Within PBE+D3, InAlO3 (#155) (under uniaxial strain of +3% in the [1-100] direction) is found to have a calculated smallest direct gap of 2.674 eV.

Within PBE, K2AlBZrO6 (#160) is found to have a lowest optical phonon at the zone centre (negative if imaginary) of -50.79 cm⁻¹, a mean electronic relative permittivity of 3.202, a long-wavelength refractive index (mean over directions) of 1.790 and a birefringence (extraordinary less ordinary index) of -0.139.

PbAsO3 (Fm-3m) was studied in HSE06@PBE, where its calculated band gap equals 1.18 eV.

Within MACE-MPA-0 (machine-learned potential), CoPd (#156) is found to have a volume of 13.4 Å³/atom.

Within LDA+U, MgNiFe4O8 (#160) (biaxial ε∥ = -2.4%, (0001) plane) (remark: not the ground state) is found to have a net magnetic moment of 1.57 μB/atom. Experiment gives MgNiFe4O8 (alloy, Fd-3m) a saturation moment per atom of 0.2132 μB (nanostructure, 5 K, SQUID saturation magnetization).

Within PBE+D3(BJ), LiAgCSe3 (#9) (remark: doubtful: it includes the strain energy of another functional's geometry) is found to have a formation energy of 0.00 eV/atom.

Within PBEsol, wurtzite aluminum nitride (#186) (under uniaxial strain of +1% in the [0001] direction) is found to have a lowest optical phonon at the zone centre (negative if imaginary) of 233.0 cm⁻¹ and a mean electronic relative permittivity of 4.579. In experiments on unstrained AlN (P63mc), the electronic permittivity is 4.6.

Within r2SCAN, WZ indium phosphide (under uniaxial strain of -1% in the [0001] direction) is found to have a lattice constant a of 4.178 Å, a lattice constant c of 6.776 Å, a density of 4.726 g/cm³, a mean distance to the nearest neighbour of 2.552 Å, a shortest distance from In to its first shell of neighbours of 2.552 Å and a longest distance from In to its first shell of neighbours of 2.553 Å. Experiment gives InP (P63mc) a = 4.142, c = 6.801 Å (nanostructure, X-ray diffraction). Experiment gives unstrained InP (F-43m) a density of 4.79 g/cm³ (theoretical density).

Within WC, MgGaAlO4 (#74) is found to have a calculated band gap of 3.90 eV.

Within PBE, AlSb (aluminum antimonide) (#63) is found to have a lowest optical phonon at the zone centre (negative if imaginary) of 66.10 cm⁻¹.

Within PBEsol, CoCuIn2 (#123) (remark: not the ground state) is found to have a formation energy of 0.09 eV/atom.

Within PBE+SOC, PdCuSn8 (C222) (+2.4% uniaxial strain along [100], other dimensions held) is found to have a density of states within about 0.2 eV of the Fermi level of 0.414 states/eV per atom.

CaMgFeH6 (#216) was studied in LDA, where its formation energy equals -0.62 eV/atom.

Ba2MnIn2O6 (#139) was studied in PBE+U, where its formation energy equals -2.23 eV/atom.

NaInBr4 (P3m1) (-0.5% uniaxial strain along [11-20]) was studied in HSE06, where its calculated band gap equals 0.47 eV.

YSc3GaN5 (#160) was studied in MACE-MPA-0+D3(BJ) (machine-learned potential), where its elastic constant C44 equals 119.9 GPa.